{"compound": "ordered K1.5Na0.5S", "space_group": "Ibam", "method": "HSEsol", "volume [Å³ per atom]": 33}
{"compound": "LaOsP", "space_group": "P4/nmm", "method": "DFT-PBE", "volume [Å³ per atom]": 22}
{"compound": "Nd3(OH)9·4H2O", "space_group": "P21/m", "method": "r2SCAN+rVV10", "volume [Å³ per atom]": 8}
{"compound": "Cr3O8", "space_group": "P-1", "method": "r2SCAN+U", "volume [Å³ per atom]": 14}
{"compound": "Zr2P2TeS", "space_group": "P4mm", "system": "no spin", "method": "DFT (r2SCAN)", "volume [Å³ per atom]": 21}
{"compound": "AlTiMoO6", "space_group": "Cmmm", "method": "DFT (r2SCAN)", "volume [Å³ per atom]": 10}
{"compound": "Sr3SCl4", "space_group": "P63mc", "method": "DFT (r2SCAN)", "volume [Å³ per atom]": 30}
{"compound": "CuFeS2 (copper iron sulfide)", "space_group": "P41212", "method": "DFT (r2SCAN)", "volume [Å³ per atom]": 19, "measured": "CuFeS2 (I-42d): volume 18.22 Å³/atom (diffraction)"}
{"compound": "Pd2TaLi", "space_group": "C2/m", "method": "DFT (r2SCAN)", "volume [Å³ per atom]": 15}
{"compound": "WHfNiO6", "space_group": "P42nm", "method": "r2SCAN+U", "volume [Å³ per atom]": 11}
{"compound": "Ba3Dy4O9", "space_group": "R3", "method": "DFT (r2SCAN)", "volume [Å³ per atom]": 17, "measured": "volume 17.13 Å³/atom (diffraction)"}
{"compound": "Ba2SiSe4", "space_group": "P21/m", "method": "HSEsol", "volume [Å³ per atom]": 30}